Calculated properties

[DFT-PBE] WAlN2 (space group P3m1), (11-20) surface, 7.5 Å film: surface energy = 1.2 J/m²
[DFT-r2SCAN] trigonal Al4Bi2PSb (space group P3m1), (11-20) surface, 4.3-Å-thick slab: calculated smallest direct gap = 1.790 eV
[MACE-MPA-0 (machine-learned potential)] Pt2Ni2GeSi3 (space group Pm), neutral Si vacancy (next to 4 Ni and 1 Pt), 32-atom cell, from the pure elements: formation energy = 1.4 eV
[DFT (LDA)] calcite-type indium orthoborate (space group R-3c), neutral B vacancy (V_{B}), 40-atom cell, chemical potentials of the pure elements (remark: doubtful: it includes the strain energy of another functional's geometry): formation energy = 11.3 eV
[rev-vdW-DF2] Ge2PBr (space group Pmn21), sheet, 1 layer: mean distance to the nearest neighbour = 2.497 Å, height between the outermost atoms = 8.608 Å, lattice constant a = 3.759 Å, lattice constant b = 4.504 Å
[DFT-r2SCAN] wurtzite gallium(III) arsenide, (10-10) surface, 14.0-Å-thick slab: ionization potential = 5.1 eV [experimental value: GaAs (F-43m): ionisation energy 5.5 eV (sum of gap and electron affinity)]
[DFT (LDA)] monoclinic SSeSn (space group C2/m), 2D form, 2 layers thick: calculated band gap = 0.8 eV [experimental value: SSeSn (alloy, P-3m1): band gap 1.59 eV (nanostructure, diffuse reflectance)]
[DFT-PBE] Zn2SSe (space group P-4m2), neutral Zn vacancy, under +3% of biaxial strain in the (001) plane, 32-atom cell (remark: doubtful: the moment doesn't fit the electron count, so bands are partly filled on this k-mesh): net spin moment of the cell = 0.875 μB, largest spin moment on one atom = 0.098 μB
[r2SCAN+D3(BJ)] orthorhombic MoSSe3W (space group Pmn21), 2D form, 1 monolayer (remark: doubtful): ionization potential = 5.4 eV
[DFT (LDA)] akimotoite (MgSiO3) (space group R-3), (11-20) surface, 7.1 Å film: ionization potential = 6.9 eV
[PET-MAD-S 1.6 (machine-learned potential)] GaSe (space group P63/mmc): formation energy = -0.3 eV per atom [experimental value: GaSe (phase not stated): formation enthalpy -146.4 kJ/mol (298 K)]
[HSE06@PBE] rhombohedral BiSbSeTe2 (space group R3m): calculated smallest direct gap = 0.444 eV
[DFT-r2SCAN] monoclinic hafnium zirconium titanium nitride (HfZrTiN3) (space group C2), substitutional C impurity at the N site (C_{N}) (site 2 of 3), sublattice concentration 1/15: lattice constant a = 5.487 Å, lattice constant b = 9.488 Å, lattice constant c = 3.165 Å, mean distance from the doped site to its 6 nearest neighbours = 2.210 Å, change in volume per atom = 0.551 %
[DFT-PBEsol] rhombohedral Au-Cd compound AuCd (space group R-3m): volume = 18 Å³ per atom [experimental value: AuCd (Pm-3m): volume 18.30 Å³/atom (diffraction)]
[DFT-PBEsol] cubic rubidium selenide, (111) surface, 4.6-Å-thick slab: mean distance to the nearest neighbour = 3.445 Å, distance between the film's outermost nuclei = 2.314 Å, shortest distance between two atoms = 3.445 Å
[rigid-ion Morse (force field)] monoclinic O4SiSn (space group P21/c), (010) surface, 9.1-Å-thick slab: surface energy = 1.6 J/m²